First-principles data

crystal, space group, case, functional, remark, result, observed
rhombohedral AuMg5, R32, "(10-10) surface plane, 4.6 Å thin film", DFT (PBE), -, average nearest-neighbour interatomic distance 2.798 angstrom; film thickness (nucleus to nucleus) 3.968 angstrom; shortest nearest-neighbor distance 2.694 angstrom, -
trigonal Al2As3In, P3m1, "(11-20) surface plane, 6.2 Å thin film", GLLB-SC, -, "calculated direct gap Eg,dir 1.477 eV", -
FeAs2, Pnnm, -, DFT (PBE), -, calculated largest gap near EF 0.276 eV; calculated gap between the highest occupied and lowest unoccupied levels 0.276 eV, "band gap 0.2 eV (marcasite, single crystal, electrical resistivity)"
hexagonal Au2BiIn, P-6m2, "(11-20) surface plane, 6.6 Å thin film", DFT (r2SCAN), doubtful, DOS within ~0.2 eV of EF 0.514 states/eV per atom, -
In2GaP2As, Imm2, "(010) surface, 18.4 Å film", vdW-DF-C09, doubtful: it includes the strain energy of another functional's geometry, specific surface energy 0.86 J m⁻², -
orthorhombic MnO4Si, Cmmm, -, LDA+U, -, maximum site-projected spin moment 2.849 μ_B, -
tetragonal Fe3Ni3Pt2, P-4m2, -, DFT (PBEsol), doubtful: it includes the strain energy of another functional's geometry, formation enthalpy -0.11 eV atom⁻¹, -
orthorhombic MoNW, Imma, "(110) surface plane, 4.5 Å thin film", MACE-MPA-0 (machine-learned potential), -, specific surface energy 2.30 J m⁻², -
In2B, Pnnm, "(001) surface, 3.8 Å film", DFT (PBE), -, average nearest-neighbour interatomic distance 2.212 angstrom; film thickness (nucleus to nucleus) 1.776 angstrom; shortest nearest-neighbor distance 2.212 angstrom, -
trigonal InN3ScY, P3m1, "(11-20) surface plane, 8.4 Å thin film", DFT (PBE), -, ionization potential 3.57 eV, -
tetragonal GeSiW, I4mm, "(110) surface plane, 4.6 Å thin film", DFT (PBEsol), -, vacuum work function 4.59 eV, -
ScGaAlInO6, R3, -, DFT (PBE), doubtful: it includes the strain energy of another functional's geometry, formation enthalpy -2.36 eV atom⁻¹, -
tetragonal Fe2Mn, I4/mmm, "(001) surface plane, 5.3 Å thin film", DFT (PBEsol), doubtful, average nearest-neighbour interatomic distance 2.428 angstrom; film thickness (nucleus to nucleus) 3.434 angstrom; shortest nearest-neighbor distance 2.428 angstrom, -
BiSb3Se3Te3, -, "neutral selenium antisite on the tellurium site (site 3 of 3) in a sheet, supercell of 20 atoms", PBEsol+D3(BJ), doubtful, ionization potential 5.12 eV, -
CoPt2Ni2, Imm2, "(010) surface, 3.6 Å film", DFT (r2SCAN), -, DOS within ~0.2 eV of EF 0.974 states/eV per atom; DOS spin polarization near EF -65.72 %; maximum site-projected spin moment 2.210 μ_B, -
fcc cobalt, -, "(111) surface plane, 10.0 Å thin film", RPBE, doubtful: it includes the strain energy of another functional's geometry, specific surface energy 2.50 J m⁻², "Co (Fm-3m): mean surface energy 2.282 J/m² (high temperature, near melting point)"
rhombohedral GaInNSb, R3m, "(11-20) surface plane, 7.8 Å thin film", DFT (PBEsol), doubtful: the gap is so narrow that the bands may be crossed or inverted, "calculated direct gap Eg,dir 0.303 eV", -
stishovite (SiO2), P42/mnm, "(110) surface, 11.9 Å film", r2SCAN+D4, -, calculated energy band gap 4.80 eV, "bulk SiO2 (P42/mnm): optical gap 8.75 eV (single crystal, 290 K, optical absorption threshold)"
NaCl-type scandium bismuthide, -, "(001) surface plane, 8.9 Å thin film", BLYP, -, calculated energy band gap 0.00 eV, -
trigonal As2In3P, P3m1, -, HSE06+D3(BJ), -, "calculated direct gap Eg,dir 0.485 eV", "As2In3P (alloy, F-43m): band gap 0.7 eV (0 K, transmission edge and photoluminescence)"
monoclinic Pb6S5Se, C2/m, -, DFT (PBE), -, shortest nearest-neighbor distance 2.980 angstrom, -
trigonal AuCu2, P-3m1, "(11-20) surface plane, 7.0 Å thin film", DFT (PBE), doubtful, DOS within ~0.2 eV of EF 0.288 states/eV per atom, -
CsH2PO4, P21/m, -, DFT (PBE), -, mean Cs–neighbor distance (17 nearest neighbors) 3.414 angstrom, -
aluminum antimonide, -, "(110) surface plane, 8.7 Å thin film", PET-OMat-S (machine-learned potential), -, specific surface energy 0.54 J m⁻², -